First-principles data

As measured, Fe(OH)3 (phase not stated) has a density of 3.12 g/cm³ and a cohesive energy of 2639.8 kJ/mol (298 K). We ran r²SCAN on Fe(OH)3 (iron trihydroxide) [P6_3] and found that its density is 3.39 g/cm³, its energy above competing phases is 34 meV/atom and its cohesive energy is 4.13 eV/atom.
We ran PBE on Ga2NiTb [Cmmm] and found that its density is 8.09 g/cm³, its energy above competing phases is -30 meV/atom and its states at Fermi level is 0.52 per eV per atom.
When F30Mn5Sb2 [P-1] is calculated with r2SCAN+U, the volume is 12.5 Å³/atom.
We ran HSE06, on the structure from r2SCAN, of the electrons alone, at long wavelengths on ZnSc2S4 [Fd-3m] and found that its refractive index in HSE06 is 2.479 and its birefringence in HSE06 is 0.000.
When Na2O6TeTi [P-31c] is calculated with r²SCAN, the calculated band gap is 2.87 eV.
When Br3Cl2CrRb3 [P6_3/mcm] is calculated with a learned potential, which relaxed it where DFT didn't, the volume, as a learned potential alone relaxes it is 29.73 Å³ per atom, the formation energy, as a learned potential alone relaxes it is -1.713 eV per atom and the energy above rivals, as a learned potential alone relaxes it is 113 meV per atom.
Experiment gives Sr4Fe4O11 (Cmmm) an ordered moment of 3.55 μB (for Fe, the largest, as the other Fe site stays paramagnetic). When Sr4Fe4O11 [Cmmm] is calculated with r²SCAN, the largest atomic moment is 3.44 μB, the magnetisation is 0.00 T, the size of the spin polarisation at Fermi level is 0.0 % and the lead of parallel spins over the best other order is -7 meV per magnetic atom.
We ran r²SCAN on Mo3P4 [P-6m2] and found that its energy of formation is -0.63 eV/atom.
When KSbSe2 [C2/c] is calculated with r²SCAN, the calculated least direct gap is 1.60 eV.
We ran r²SCAN on N2OU3 [I4/mmm] (treated as non-magnetic) and found that its energy of formation is -1.66 eV/atom.
Experimentally, Cs3Bi2Br9 (P-3m1) has a density of 4.65 g/cm³. When Cs3Bi2Br9 (caesium bismuth bromide) [R32] is calculated with r2SCAN+rVV10, the density is 4.41 g/cm³, the energy above competing phases is 72 meV/atom and the cohesive energy is 2.84 eV/atom.
When antiperovskite OSnSr3 (treated as non-magnetic) is calculated with r²SCAN, the bulk modulus is 49 GPa.
We ran r²SCAN on CeRh3 [Pm-3m] and found that its shear modulus is 76 GPa and its Young's modulus is 200 GPa.
When GeN3P [Cc] is calculated with r2SCAN+rVV10, the volume is 11.9 Å³/atom.
We ran r²SCAN on Cu4GdIn [F-43m] and found that its shear modulus is 55 GPa and its Young's modulus is 142 GPa.
We ran r2SCAN+rVV10 on AsHSi [R-3] and found that its net moment is 0.00 μB/atom.
When Mn11O24Si [Pmmm] is calculated with r2SCAN+U, the largest atomic moment is 2.53 μB, the magnetisation is 0.11 T and the lead of parallel spins over the best other order is -29 meV per magnetic atom.
When Li5AgBi2 [P-4m2] is calculated with PBE, the net moment is 0.00 μB/atom.
We ran r²SCAN on Co2H6HfLi [Fm-3m] and found that its volume is 6.9 Å³/atom.
When ordered CuHf0.5Zr0.5Se2 [Fmm2] is calculated with r²SCAN, the volume is 24.0 Å³/atom.
When Cl6Cs2HgPd [Fm-3m] is calculated with r²SCAN, the density is 4.69 g/cm³, the energy above competing phases is 40 meV/atom, the cohesive energy is 2.75 eV/atom and the states at Fermi level is 0.09 per eV per atom.
We ran PBE on Ge6Ru6U5 [Im-3m] and found that its calculated band gap is 0.00 eV.
We ran r2SCAN+rVV10 on Br6IrRb3 [P2_1/c] and found that its density is 4.51 g/cm³ and its cohesive energy is 3.22 eV/atom.
When RuSc2Si2 [C2/m] is calculated with r²SCAN, the bulk modulus is 129 GPa.
When KOH [Cmc21] is calculated with HSE06, the calculated least direct gap is 5.75 eV.
When ordered Sr0.5Ca1.5SiO4 [P-3m1] is calculated with r²SCAN, the net moment is 0.00 μB/atom.
When CsNbO3 (cesium metaniobate) [Pbcm] is calculated with r²SCAN, the bulk modulus is 22 GPa.
We ran r²SCAN on AgMnO2 [C2/m] and found that its energy of formation is -1.42 eV/atom.
We ran r²SCAN on BaGe2 (barium digermanide) [P6/mmm] and found that its net moment is 0.00 μB/atom.
We ran r2SCAN+rVV10 on BLuN2 [R-3c] and found that its net moment is 0.00 μB/atom.
We ran r2SCAN+U on Ni9O8F2 [C2/m] and found that its largest atomic moment is 1.70 μB and its lead of parallel spins over the best other order is -90.8 meV per magnetic atom.
When BaCu2SnS4 (barium copper tin sulfide) [P3_121] is calculated with r²SCAN, the net moment is 0.00 μB/atom.